Computed values

Q: What does DFT (PBEsol) give for AlC$_2$Ti$_3$ MAX phase?
A: The mean atomic volume is 12.4 Å^3/atom.

Q: What does DFT (PBEsol) give for trigonal CCdOSi (P3m1, No. 156)?
A: The mean atomic volume is 13.9 Å^3/atom.

Task: estimate the DFT (PBEsol) result for rhombohedral ordered Si$_{0.5}$Sn$_{0.5}$ (R3m, No. 160) (-1% isotropic strain within the (0001) plane).
Answer: mean atomic volume 26.4 Å^3/atom

Q: What does DFT (PBEsol) give for orthorhombic GaN$_6$Y$_5$ (Amm2, No. 38)?
A: The mean atomic volume is 15.9 Å^3/atom.

Task: estimate the WC result for tetragonal N$_3$Sc$_2$Y (I4/mmm, No. 139).
Answer: mean atomic volume 12.4 Å^3/atom

Task: estimate the SevenNet-0 (machine-learned potential) result for tetragonal FO$_2$Ta (P4/mmm, No. 123).
Answer: mean atomic volume 15.5 Å^3/atom

Task: estimate the DFT-LDA result for zincblende SZn.
Answer: mean atomic volume 18.7 Å^3/atom
In the lab, it shows a volume of 19.78 Å³/atom (diffraction).

Q: What does PET-OMat-S (machine-learned potential) give for rhombohedral Co$_6$Fe (R$\bar{3}$m, No. 166)?
A: The mean atomic volume is 11.0 Å^3/atom.

Q: What does PET-MAD-S 1.6 (machine-learned potential) give for tetragonal GeHfN$_8$Si$_4$ (I$\bar{4}$, No. 82) (ε_[001] = +0.5%, uniaxial)?
A: The mean atomic volume is 10.7 Å^3/atom.

Task: estimate the PET-OMAD-S (machine-learned potential) result for WMo (Cmmm).
Answer: mean atomic volume 15.5 Å^3/atom

Task: estimate the DFT (PBE) result for trigonal ordered W$_{0.5}$Mo$_{0.5}$N (P$\bar{3}$m1, No. 164).
Answer: mean atomic volume 10.1 Å^3/atom

Q: What does DFT (PBEsol) give for tetragonal ordered Al$_{0.75}$In$_{0.25}$ (I4/mmm, No. 139) (+2% isotropic strain within the (001) plane) (remark: doubtful: the k-mesh, or the interpolation on it, may be too coarse)?
A: The mean atomic volume is 18.9 Å^3/atom.